DFT results

Compound, Symmetry, Functional, Remark, Cell volume per atom [A^3/atom], expt.
monoclinic KO3Cl, -, r²SCAN, -, 16.9, volume = 17.05 Å³/atom (diffraction)
In, R-3m, PET-MAD-S 1.6 (machine-learned potential), doubtful: it relaxed to a cell whose proportions differ from the given one's by over 8%, 26.0, In (I4/mmm): volume = 26.14 Å³/atom (diffraction)
Sn2Pb2SeS3, P4/mmm, LDA, -, 24.5, -
Sn3GeS6Se2, C2/m, GGA-PBE, -, 24.6, -
CuIrRb4C4, P-3m1, MACE-MPA-0 (machine-learned potential), -, 26.1, -
Ga3InSbP3, R3m, GFN1-xTB (tight binding), -, 24.4, -
RhNiAs, P4/nmm, r²SCAN, -, 13.1, volume = 13.05 Å³/atom (diffraction)
Pb3SiGe2C6, P31m, PET-MAD-S 1.6+D3(BJ) (machine-learned potential), -, 14.7, -
NiAs2, Fm-3m, GGA-PBEsol, -, 16.1, NiAs2 (Pnnm): volume = 16.29 Å³/atom (diffraction)
zincblende ZnS, -, GGA-PBE, -, 20.2, volume = 19.09 Å³/atom (diffraction)
LaScCo2Te2, P-4m2, SevenNet-0 (machine-learned potential), -, 21.2, -
Nb4P4Se3S, C2, PET-MAD-S 1.6 (machine-learned potential), -, 17.1, -
Ba2RuSnO6, Fm-3m, LDA, -, 13.0, -
ZrTe2, P-3m1, PBE+D3(BJ), -, 28.3, -
GaSe, C2/m, r²SCAN+D3(BJ), -, 25.1, GaSe (P63/mmc): volume = 24.24 Å³/atom (diffraction)
Zr3CN2, Immm, GGA-PBE, -, 12.5, -
Mo4O2Se3Te3, Pm, rev-vdW-DF2, -, 20.3, -
AlScO3, C2/m, GGA-PBE, -, 10.7, "AlScO3 (Pnma): volume = 9.30 Å³/atom (283 K, diffraction)"
ordered Ge0.25Si0.75, Cm, GGA-PBEsol, -, 20.6, -
Pb6S5Se, C2/m, PET-OMat-S (machine-learned potential), -, 27.6, -
Cu2Ni, Immm, GGA-PBEsol, -, 10.9, -
ordered Hf0.5Zr0.5N, I41/amd, PET-OMat-S (machine-learned potential), -, 11.9, -
Ti2N2FBr, Pmm2, LDA+U, -, 14.3, -
ZrS2, Pnma, r²SCAN+D3(BJ)-ATM, -, 17.9, -